Computed values

vuorelainenite (MnV2O4) by r2SCAN => bulk modulus 176 GPa
scheelite-type BaWO4 (I41/a) by r2SCAN+D3, under hydrostatic pressure => bulk modulus 65 GPa [expt.: bulk modulus = 57 GPa]
KPb2Cl5 (P21/c) by r2SCAN (remark: it relaxed far from the starting structure) => bulk modulus 25 GPa
NaSi3BO8 (P-1, No. 2) by LAK, Reuss's bound, as under hydrostatic pressure => bulk modulus 77 GPa [expt.: bulk modulus = 69.8 GPa (triclinic feldspar, B ordered in T1o, single crystal, 300 K, high-pressure single-crystal X-ray diffraction)]
chalcopyrite zinc germanium phosphide by PET-MAD, Reuss's bound at 300 K, on a structure that the potential relaxed and DFT didn't => bulk modulus 73 GPa [expt.: bulk modulus = 79 GPa (energy-dispersive x-ray diffraction in a diamond anvil cell)]
rock-salt CaTe (Fm-3m) by LAK => bulk modulus 39 GPa [expt.: bulk modulus = 42 GPa (rock-salt)]
crednerite CuMnO2 by HSE06, Reuss's bound, as under hydrostatic pressure => bulk modulus 102 GPa [expt.: bulk modulus = 116 GPa (monoclinic distorted delafossite, powder, synchrotron XRD in diamond anvil cell)]
kagome CsTi3Bi5 by LDA => bulk modulus 33 GPa
B1 magnesium oxide by PET-MAD, Reuss's bound at 300 K, on a structure that the potential relaxed and DFT didn't => bulk modulus 153 GPa [expt.: bulk modulus = 160 GPa (cubic)]
Sr(NO3)2 (Pa-3) by B3LYP => bulk modulus 29 GPa [expt.: bulk modulus = 33.7 GPa (at 293 K)]
TlCl (thallium chloride) (Pm-3m, No. 221) by MS2 => bulk modulus 29 GPa [expt.: bulk modulus = 23.6 GPa (cubic, single crystal, 293 K, from single-crystal elastic constants)]
PbFeO(BO3) (Pnma, No. 62) by revPBE, Reuss's bound, as under hydrostatic pressure => bulk modulus 29 GPa
In (I4/mmm) by AM05 => bulk modulus 44 GPa [expt.: bulk modulus = 41.1 GPa (tetragonal, 298 K)]
L12 scandium trialuminide by optB88-vdW => bulk modulus 84 GPa [expt.: bulk modulus = 99 GPa (L1_2, 298 K)]
chalcopyrite copper gallium diselenide by rVV10 => bulk modulus 59 GPa [expt.: bulk modulus = 71 GPa (chalcopyrite)]
body-centered orthorhombic beryllium hydride by optB86b-vdW, Reuss's bound, as under hydrostatic pressure => bulk modulus 26 GPa
zinc-blende copper(I) bromide by r2SCAN => bulk modulus 50 GPa [expt.: bulk modulus = 38.7 GPa]
ZrSi2 (Cmcm) by revTPSS => bulk modulus 135 GPa
rock-salt europium monoxide by BEEF-vdW => bulk modulus 90 GPa [expt.: bulk modulus = 92 GPa]
AlO(OH) (aluminum oxyhydroxide) (Pmn21, No. 31) by optB86b-vdW => bulk modulus 168 GPa [expt.: bulk modulus = 152 GPa (powder, static compression)]
BN (boron nitride) (F-43m, No. 216) by vdW-DF-cx => bulk modulus 376 GPa [expt.: bulk modulus = 401 GPa (zincblende, ceramic)]
zinc-blende InP (F-43m) by PBEsol => bulk modulus 67 GPa [expt.: bulk modulus = 72.9 GPa]
omega-tungsten diboride by BEEF-vdW => bulk modulus 322 GPa [expt.: bulk modulus = 349 GPa (powder, ultrasonic)]
ferroelectric lithium niobate (R3c, No. 161) by vdW-DF-cx => bulk modulus 115 GPa [expt.: bulk modulus = 112 GPa]
rock-salt barium sulfide (Fm-3m, No. 225) by RPBE => bulk modulus 37 GPa [expt.: bulk modulus = 39.42 GPa (powder)]
BaZnF4 (barium zinc fluoride) (Cmc21, No. 36) by r2SCAN+rVV10 => bulk modulus 63 GPa
tetragonal thallium indium diselenide (I4/mcm, No. 140) by rev-vdW-DF2 => bulk modulus 28 GPa
rock-salt CaSe (Fm-3m) by OFR2 => bulk modulus 54 GPa [expt.: bulk modulus = 52 GPa (298 K, isothermal)]
Pb4FeSb6S14 (P21/c) by BLYP (remark: it relaxed far from the starting structure) => bulk modulus 10 GPa
hexagonal WC (P-6m2) by BEEF-vdW => bulk modulus 382 GPa [expt.: bulk modulus = 384 GPa (WC type)]
PbBrF (lead fluorobromide) (P4/nmm, No. 129) by RPBE (remark: it relaxed far from the starting structure) => bulk modulus 8 GPa
rock-salt lithium chloride (Fm-3m, No. 225) by r2SCAN0 => bulk modulus 36 GPa [expt.: bulk modulus = 29.8 GPa]